DFT (r2SCAN) run on tetragonal CaHfPt2Sn in I-4m2 finished: volume = 21.9 Å³ per atom
DFT (PBEsol) run on orthorhombic MgTi2O4 in Cmcm finished: volume = 9.6 Å³ per atom
hybrid DFT (HSE06) run on cubic Ba2Sb in Fm-3m finished: volume = 46.5 Å³ per atom
hybrid DFT (HSE06) run on triclinic SiO2 (silica) in P1 finished: volume = 17.1 Å³ per atom; vs experimental value: volume 14.74 Å³/atom (diffraction)
DFT (r2SCAN) run on orthorhombic La2ZrScGe2 in Immm, at p = 4 GPa finished: volume = 24.4 Å³ per atom
r2SCAN+D3(BJ)-ATM+SOC run on monoclinic PtSSe in C2/m finished: volume = 21.6 Å³ per atom
DFT-LDA run on hexagonal MgZnO2 in P-6m2, ε_biax = +2% in the (10-10) plane finished: volume = 11.0 Å³ per atom
DFT (r2SCAN) run on Ta3NbAu in Cm finished: volume = 17.9 Å³ per atom
PET-MAD-S 1.6 (machine-learned potential) run on orthorhombic Ga2S3 (gallium(III) sulfide) in Imm2 finished: volume = 21.9 Å³ per atom; vs experimental value: Ga2S3 (Cc): volume 21.34 Å³/atom (294 K, diffraction)
DFT (r2SCAN) run on orthorhombic Cu2ZnGeSe2Te2 in Fmm2 finished: volume = 24.4 Å³ per atom
BLYP+D3(BJ) run on Zn3S2Se in I-4m2, -1% biaxial strain in the (100) plane finished: volume = 20.7 Å³ per atom
DFT (PBEsol) run on tetragonal PbSe2 (lead diselenide) in I4/mcm, at p = 1 GPa finished: volume = 25.7 Å³ per atom
DFT-LDA run on monoclinic GaInP2 in C2/m finished: volume = 22.2 Å³ per atom
OFR2 run on tetragonal Au2Cu3 in I4/mmm finished: volume = 13.7 Å³ per atom
hybrid DFT (HSE06) run on cubic perovskite SrFeO3 in Pm-3m finished: volume = 11.3 Å³ per atom
PET-OMat-S (machine-learned potential) run on rhombohedral Mg2Cd5STe6 in R3m finished: volume = 34.2 Å³ per atom
DFT (r2SCAN) run on WNi3 in I4/mmm finished: volume = 11.6 Å³ per atom
rVV10 run on Zr3S5Te in P3m1 finished: volume = 24.4 Å³ per atom
PET-MAD-S 1.6 (machine-learned potential) run on rhombohedral MgTiF6 (magnesium hexafluorotitanate) in R-3 finished: volume = 14.2 Å³ per atom
hybrid DFT (HSE06) run on KHClI in Pm, at 4 GPa finished: volume = 25.6 Å³ per atom
OFR2 run on hexagonal Ti2RuNiAl2 in P-6m2 finished: volume = 14.1 Å³ per atom
DFT (PBEsol) run on tetragonal OsGaTl in I4mm finished: volume = 17.3 Å³ per atom
DFT (r2SCAN) run on Al2HfO5 in Cmcm finished: volume = 11.0 Å³ per atom
r2SCAN-L run on rhombohedral Cu3S2 in R32 finished: volume = 15.3 Å³ per atom